Computed values

| Formula | Symmetry | System | observed | Method | Remark | Result |
|---|---|---|---|---|---|---|
| Y2ScIn2 | Immm | - | - | HSEsol | - | computed band gap 0.00 eV |
| Ca6Pb2NF | Fm-3m | - | - | B3PW91 | - | volume 24.1 Å³ per atom |
| Y3Sc2GaN6 | C2/m | - | - | DFT-LDA | - | computed smallest direct gap 0.397 eV |
| chalcopyrite CuGaS2 | - | +1.5% (001) biaxial strain | unstrained CuGaS2 (chalcopyrite, I-42d): band gap 2.43 eV (300 K) | DFT (PBEsol) | doubtful: two programs disagree under PBEsol | computed band gap 0.73 eV |
| ordered Rb2Te0.5Se0.5S2 | Cm | - | - | r2SCAN+D3(BJ) | - | hole mass (harmonic mean over directions) 5.394 m_e |
| K2ScBO4 | I-4 | - | - | HSE06 hybrid DFT | - | computed band gap 5.50 eV |
| inverse Heusler Mn2RuSn | F-43m | -1.5% biaxial strain in the (111) plane | - | HSE06 hybrid DFT | - | magnetic moment 2.03 μB per atom |
| W2Co | I4/mcm | - | - | HSE06 hybrid DFT | - | computed band gap 0.00 eV |
| CdP2 | I4_122 | - | CdP2 (P43212): band gap 2.02 eV (single crystal, 293 K) | optB88-vdW | - | computed band gap 0.63 eV |
| LaScP2 | P4/mmm | - | - | DFT-LDA | - | formation energy -1.38 eV per atom |
| SnSiGe5C | Cm | - | - | GFN1-xTB (tight binding) | - | highest zone-centre vibration of the computed cell 505.9 cm⁻¹; energy of mixing from SnSi6C and SnGe6C in the Cm structure 21.60 meV/atom |
| Mg3Ag2Zn | Cmmm | - | - | DFT-LDA | - | density of states within about 0.2 eV of the Fermi level 0.284 states/eV per atom |